Simulation summary

When SnAg2Ba2As in P-6m2 is calculated with TPSS, the density of states N(E) averaged over approximately E_F ± 0.2 eV is 0.545 states/eV per atom.
We ran r²SCAN+SOC on In3CsBr4 in Cmmm and found that its formation energy is -1.1 eV atom⁻¹.
When Co2RuScC in P4/mmm (+1% biaxial strain in the (001) plane) is calculated with PBEsol, the density of states N(E) averaged over approximately E_F ± 0.2 eV is 0.417 states/eV per atom, the near-E_F spin polarization is -41.29 %, the max. atomic spin moment m_s is 0.532 μB, the strain energy E_s is 3.500 meV/atom and the average in-plane stress (σ_xx + σ_yy)/2 (tensile > 0) is 4.793 GPa.
We ran LDA on SnSe2 in I-42d (remark: doubtful: it relaxed to a cell whose proportions differ from the given one's by over 8%) and found that its average volume per atom is 28 Å^3/atom. Experimentally, SnSe2 (P-3m1) has a volume of 25.74 Å³/atom (diffraction).
We ran HSE06 on NiPdCaP2 in I-4m2 and found that its formation energy is -0.9 eV atom⁻¹.
When RuW in P42/mmc is calculated with r²SCAN+SOC, the density of states N(E) averaged over approximately E_F ± 0.2 eV is 1.164 states/eV per atom.
We ran PBEsol on IrTaSi in F-43m and found that its lowest optical phonon frequency at Γ (imaginary shown as negative) is 201.6 cm-1, its mean electronic dielectric constant ε_∞ is 17.87, its directionally averaged long-wavelength refractive index is 4.228 and its birefringence (n_e − n_o) is 0.000.
We ran r2SCAN on AlLuLa2O6 in R-3 (remark: doubtful: two programs disagree under PBEsol) and found that its effective mass of electrons is 3.43 mₑ.
We ran optB86b-vdW on MoNbTa in Imma (remark: doubtful: it includes the strain energy of another functional's geometry) and found that its formation energy is 0.0 eV atom⁻¹.
When ZnTe in P63mc is calculated with LAK, the calculated electronic band gap is 2.1 eV. In experiments on ZnTe (phase not stated), the band gap is 2.26 eV (300 K, direct; zincblende and wurtzite not distinguished).
When Cs2ZnGeTe4 in I-42m is calculated with r2SCAN, the formation energy is -0.7 eV atom⁻¹.
When Ni2TiSi in Fm-3m is calculated with optB88-vdW, the lowest optical phonon frequency at Γ (imaginary shown as negative) is 109.5 cm-1.